- NbW3CN3 (Amm2): r2SCAN ΔEf -0.49 eV/atom
- Cd1 Hg3 S4 (I-42m): PBEsol ΔEf -0.28 eV/atom
- Ga1 K1 Te2 (I4/mcm): r2SCAN ΔEf -0.85 eV/atom
- Mg3Cd5C4 (P-43m): HSE06 ΔEf 0.77 eV/atom
- ZrVCr4 (F-43m): PBEsol ΔEf 0.03 eV/atom
- Ge2 Nb1 Ti2 Zr1 (P4mm): optPBE-vdW ΔEf -0.60 eV/atom
- Cl1 Cs1 H1 O1 Rb1 (P1): SevenNet-l3i5 (machine-learned potential) ΔEf -1.56 eV/atom
- Mo2CSi (P63/mmc): HSE06 ΔEf -0.11 eV/atom
- BAl4As5 (I-4): r2SCAN ΔEf -0.45 eV/atom
- C4 Hf2 Nb1 V1 (Cmmm): HSE06 ΔEf -0.73 eV/atom
- Al2 At2 Se1 Te1 (P-1): HSE06+D3(BJ) ΔEf -0.76 eV/atom
- BaSb (C2/m): LDA (remark: doubtful: it includes the strain energy of another functional's geometry) ΔEf -0.99 eV/atom
- B1 Ni1 (Pnma): PBEsol ΔEf -0.30 eV/atom; vs experimental value: B1 Ni1 (Cmcm): formation enthalpy = -46 kJ/mol, or -0.2384 eV/atom (quoted from thermochemical reference data)
- Al2 As1 Ga1 In2 Sb4 (Imm2): SevenNet-l3i5 (machine-learned potential) ΔEf -0.17 eV/atom
- O2 Sr1 Zn1 (Pnma): SevenNet-0 (machine-learned potential) ΔEf -2.12 eV/atom
- Cd5 Se4 Te1 (I4/m): r2SCAN+D3(BJ) (remark: doubtful: it includes the strain energy of another functional's geometry) ΔEf -0.59 eV/atom
- Ag1 Sr2 Zn1 (Amm2): HSE06 ΔEf -0.22 eV/atom
- K1 Mg4 Sb3 (R-3m): r2SCAN ΔEf -0.59 eV/atom
- Al2 B1 N1 P2 (Cm): PBEsol ΔEf -0.60 eV/atom
- Y3ScCu4Si4 (C2/m): r2SCAN ΔEf -0.72 eV/atom
- Al1 B1 Ga1 In1 P4 (I-4): RPA@r2SCAN ΔEf -0.40 eV/atom
- Cu1 Mg1 Se2 (Cm): LAK (remark: doubtful: it includes the strain energy of another functional's geometry) ΔEf -0.73 eV/atom
- Cd2 Mg2 S1 Te3 (Amm2): r2SCAN ΔEf -0.88 eV/atom
- C3 Nb4 (C2/m): r2SCAN+SOC ΔEf -0.64 eV/atom